Within DFT-LDA, a GaAlNAs(11-20) slab (#156) (t_film = 7.0 Å) is found to have an ionization potential of 4.97 eV.
Au substituting for Zn in Cu4Zn (I4/m) (25% Au) was studied in SCAN, where its density of electronic states g(E) within roughly 0.4 eV on either side of the Fermi level equals 0.271 states/eV per atom.
an ordered Ta0.5Nb0.5C(110) slab (#123) (t_film = 6.7 Å) was studied in WC (remark: doubtful: it includes the strain energy of another functional's geometry), where its γ_surf equals 1.75 J m-2.
Within GGA-PBEsol, a wurtzite gallium monophosphide(11-20) slab (t_film = 5.8 Å) is found to have a γ_surf of 0.82 J m-2. As measured, GaP (zinc-blende, F-43m) has a surface energy of 1.9 J/m² ((110) face).
ordered Mg0.5Zn0.5TiO3 (#146) was studied in DFT-LDA (remark: doubtful: it includes the strain energy of another functional's geometry), where its mixing energy relative to ZnTiO3 and MgTiO3 in the R-3 structure equals -2.438 meV per atom.
an Al2GaB3N3P3(10-10) slab (#157) (t_film = 9.6 Å) was studied in r²SCAN, where its theoretical E_gap equals 1.89 eV.
A neutral C vacancy defect in hafnium indium carbide MAX phase (vs. pure elements, 32 atoms/cell) was studied in r²SCAN, where its formation enthalpy equals 3.86 eV.
a tetragonal silver gallium disulfide(110) slab (t_film = 4.1 Å) was studied in PBE+D3(BJ), where its ionization potential equals 6.33 eV.
Within GGA-PBE, an α-zirconium(10-11) slab (#194) (t_film = 19.7 Å) is found to have a density of electronic states g(E) within roughly 0.2 eV on either side of the Fermi level of 1.252 states/eV per atom.
Within DFT-LDA, a c-boron nitride(110) slab (t_film = 9.0 Å) is found to have a CBM depth below vacuum of 4.82 eV. Measurements on BN (cubic, F-43m) find an electron affinity of -0.3 eV.
Within GGA-PBEsol, a (010) film of BaSnS2 (about 12 Å thick) is found to have a lattice parameter a of 6.063 Å, a lattice constant b of 6.213 Å, an avg. NN distance rNN of 2.683 Å and a thickness excluding van der Waals radii of 9.118 Å.
Within DFT-LDA, InGaAl2PN3 (#6) (remark: doubtful: it includes the strain energy of another functional's geometry) is found to have a formation energy from the elements of -0.73 eV atom⁻¹.
Within r²SCAN, ordered Sn0.5Si2.5N4 (#6) is found to have an electron effective mass of 0.53 m0.
Within MEAM (force field), a MnFe3(010) slab (#12) (t_film = 7.2 Å) is found to have a γ_surf of 2.10 J m-2.
a PtCuSn2(010) slab (#58) (t_film = 3.5 Å) was studied in GGA-PBE, where its E_vac − EF equals 4.27 eV.
D019 Ti3Sn (#194) was studied in GGA-PBEsol, where its lattice parameter a equals 5.843 Å, its lattice constant c equals 4.704 Å, its ρ equals 6.265 g cm⁻³, its avg. NN distance rNN equals 2.883 Å and its closest atom–atom distance equals 2.874 Å. Experiment gives Ti3Sn (P63/mmc) a = 5.916, c = 4.764 Å (hexagonal D0_19, literature value) and a density of 6 g/cm³.
Within RPBE+D3, a 4H-carborundum(10-10) slab (hydrogen-terminated film, 10.7 Å thick) is found to have a CBM depth below vacuum of 2.36 eV.
a Sc2InY2N5(010) slab (#71) (t_film = 9.3 Å) was studied in GGA-PBEsol, where its avg. NN distance rNN equals 2.239 Å, its slab thickness between the outermost nuclei equals 7.174 Å and its closest atom–atom distance equals 2.173 Å.
Within PBE+D3(BJ), a sheet of aurous sulfate (#70) (1 layer thick) is found to have a theoretical minimum direct energy gap of 2.086 eV.
Within revPBE, AgBiS2 (R-3m) is found to have a theoretical E_gap of 0.54 eV. Experiment gives AgBiS2 (phase not stated) an optical gap of 0.9 eV (reflectivity).
Within GGA-PBEsol, Ta2NbN3 (P-62m) is found to have a density of electronic states g(E) within roughly 0.2 eV on either side of the Fermi level of 0.127 states/eV per atom.
MoNbTe4 (#187) was studied in rev-vdW-DF2, where its lattice parameter a equals 3.603 Å and its lattice constant c equals 13.80 Å.
Within GGA-PBEsol, a (110) film of nickel monoaluminide (~12 Å thick, outermost Al replaced by Sn) is found to have a density of electronic states g(E) within roughly 0.2 eV on either side of the Fermi level of 0.500 states/eV per atom.
SnSi4C3Ge2 (#156) was studied in WC, where its density of electronic states g(E) within roughly 0.4 eV on either side of the Fermi level equals 0.133 states/eV per atom.